Computed values

At the DFT (r2SCAN) level, Cr5Ga (Cmmm) shows a bulk modulus B of 111 GPa. At the DFT (r2SCAN) level, Co4Ga3Ge (Im-3m) shows a bulk modulus B of 187 GPa. According to r2SCAN+rVV10, Cd2GeSiP4 (I-4) has a bulk modulus B of 81 GPa. At the DFT (r2SCAN) level, GdZnIn (P63/mmc) shows a bulk modulus B of 68 GPa. According to DFT (r2SCAN), NaLiV2O6 (C2/c) has a bulk modulus B of 44 GPa. At the r2SCAN+U level, alpha-MnMoO4-type chromium vanadate shows a bulk modulus B of 163 GPa. When CrVO4 (orthorhombic CrVO4-type (phase III), Cmcm) is measured, the bulk modulus is 63 GPa (300 K, high-pressure powder XRD). At the r2SCAN+U level, SrV4O9 (P4/n) shows a bulk modulus B of 55 GPa. According to DFT (r2SCAN), MnRhAs (P-62m) has a bulk modulus B of 147 GPa. Experiment gives it a bulk modulus of 117.2 GPa (high-pressure X-ray diffraction). According to DFT (r2SCAN), Ba6Au3In (P21/m) has a bulk modulus B of 20 GPa. According to r2SCAN+U, ZnFeRhO4 (Imma) has a bulk modulus B of 193 GPa. According to r2SCAN+rVV10, Cs3PrSb2O6 (P-3m1) has a bulk modulus B of 40 GPa. At the DFT (r2SCAN) level, Ba2CaI6 (P21/c) shows a bulk modulus B of 16 GPa.